DFT results

According to PET-OMat-S (machine-learned potential), AgF (Pm-3m) (+2% biaxial strain in the (001) plane) (remark: without LO-TO splitting) has a top zone-centre optical mode of 113 cm-1. In the lab, unstrained AgF (Fm-3m) shows a zone-centre TO phonon of 176 cm⁻¹ (low temperature).

At the PBE+D3(BJ) level, SiS2 (P42/nmc) (on the lattice of GeS2) (remark: without LO-TO splitting) shows a top zone-centre optical mode of 601 cm-1. Experimentally, unstrained SiS2 (bulk chain structure of edge-sharing tetrahedra, Ibam) has a highest zone-centre phonon of 630 cm⁻¹ (Raman).

At the PBEsol level, Cd3MgSe3Te (P3m1) (remark: without LO-TO splitting) shows a top zone-centre optical mode of 303 cm-1.

According to LDA, a 2D slab of SnSe2 (remark: without LO-TO splitting) has a top zone-centre optical mode of 263 cm-1.